Computed values

TaGe2 in Fddd, orthorhombic
functional: r2SCAN meta-GGA
density of states N(E) averaged over approximately EF ± 0.2 eV: 0.293 states/eV per atom
Drude plasma energy ħω_p averaged over directions: 4.134 eV
bulk resistivity × MFP, directional mean: 18.77 10⁻¹⁶ Ω m²

MgZr3 in P-6m2, hexagonal
functional: MS-PBEl
density of states N(E) averaged over approximately EF ± 0.2 eV: 0.880 states/eV per atom
mean magnitude of the group velocity on the Fermi surface: 3.239 10⁵ m/s

Mn2PtNi9 in P-3m1, trigonal
functional: SOGGA11
computed energy gap: 0.00 eV

Mg2CdHgZnTe5 in Cm
functional: DFT-LDA
computed energy gap: 0.98 eV

A15 W
functional: SevenNet-l3i5 (machine-learned potential)
mean atomic volume: 16.5 Å³ per atom
measured: volume 16.42 Å³/atom (diffraction)

Co2InGe2 in P-3m1, trigonal
functional: r2SCAN meta-GGA
formation energy from the elements: 0.07 eV per atom

PbGe2Si5 in I-42m, tetragonal
functional: DFT (PBEsol)
bulk modulus K: 74 GPa

Mg2Sc2Rh3 in R-3m
functional: r2SCAN meta-GGA
bulk resistivity at room temperature: 12.4 μΩ·cm